DFT results

Experimentally, undoped Sb2SeTe2 (alloy, R-3m) has a band gap of 0.42 eV (98 K, FTIR). At the optB86b-vdW level, a neutral Se vacancy in Sb2SeTe2 (space group P21/m) (40-atom cell) shows a computed largest gap near E$_F$ of 0.214 eV and a computed energy gap between occupied and unoccupied states of 0.214 eV.
At the PBEsol level, the (010) surface of Ag2SnSe3 (space group Cmc21) (3.7 Å film) shows a VBM depth below vacuum of 5.09 eV.
According to PBEsol, a Li dopant on a Mg site (next to 12 Mg) in Mg$_3$RuSc$_2$ (space group P4/mmm, #123) (1/27 substitution) has a substitution energy of -0.04 eV.
At the AM05 level, a neutral Cu vacancy in Cu$_2$InO$_4$ (space group I4$_1$/a, #88) (28-atom simulation cell) shows a DOS near E$_F$ (about ±0.4 eV) of 0.279 states/eV per atom, a net spin magnetization integrated over the cell of 0.000 μ_B and a maximum local spin moment of 0.001 μ_B.